First-principles data

With SCAN0, we obtain for HfMgN2 (R-3m) a computed smallest direct gap of 4.559 eV.

Calculations on rhombohedral BaTiO3 (R3m) (+1.5% uniaxial strain along [11-20]) with BEEF-vdW yield an energy relative to the unstrained cell of 0.425 meV/atom and a uniaxial stress, positive in tension of 0.627 GPa.

Calculations on Be4Se3O (P-43m) (+2% uniaxial strain along [110]) with TASK yield a computed band gap of 2.72 eV.

Calculations on ordered CdSn2Se2.5Te0.5 (P3m1) with r²SCAN yield a density of 6.324 g/cm³, a mean distance to the nearest neighbour of 2.940 Å, a lattice constant a of 4.245 Å, a lattice constant c of 20.56 Å and a mean distance from the Cd site to its 6 nearest neighbours of 2.924 Å.

With OFR2, we obtain for ThTeF2 (Pmmn) a volume of 19.0 Å³ per atom.

Calculations on PbCu2SeTe2 (Cmc21) with GGA-PBEsol yield a volume of 27.3 Å³ per atom.

With rVV10, we obtain for RuTe5 (Cmmm) (at 1.5 GPa) a density of states within about 0.2 eV of the Fermi level of 0.695 states/eV per atom.

Calculations on SnCu2MgSe3Te (Cm) with GGA-PBEsol (remark: without LO-TO splitting) yield a highest zone-center phonon frequency of 287 cm⁻¹.

Calculations on AlPd (Pm-3m) (in the PdCu lattice) with r²SCAN yield a computed band gap of 0.00 eV.

With LDA, we obtain for rock-salt BaTe (Fm-3m) a volume of 40.3 Å³ per atom. Experiment gives it a volume of 42.62 Å³/atom (diffraction).

With HSE, we obtain for Al7N3Sb4 (R3) (on the lattice of Ga7N3Sb4) a computed smallest direct gap of 1.485 eV.

Calculations on Ti3Sr4O10 (I4/mmm) (under biaxial strain of -0.5% in the (001) plane) with r2SCAN+D3(BJ) (remark: without LO-TO splitting) yield a highest zone-center phonon frequency of 742 cm⁻¹.